Simulation summary

monoclinic BaV2O6 [#12]
functional: DFT (r2SCAN)
formation energy: -2.76 eV per atom
measured: BaV2O6 (C222): formation enthalpy = -2280 kJ/mol, or -2.63 eV/atom (298 K, thermochemical tables)

monoclinic NiGa2CrO6 [#15]
functional: r2SCAN+U
formation energy: -1.92 eV per atom

tetragonal Ag5GaCl8 [#82]
functional: r2SCAN+rVV10
formation energy: -0.79 eV per atom

BaPtP2O7 [Pnma]
functional: DFT (r2SCAN)
formation energy: -2.33 eV per atom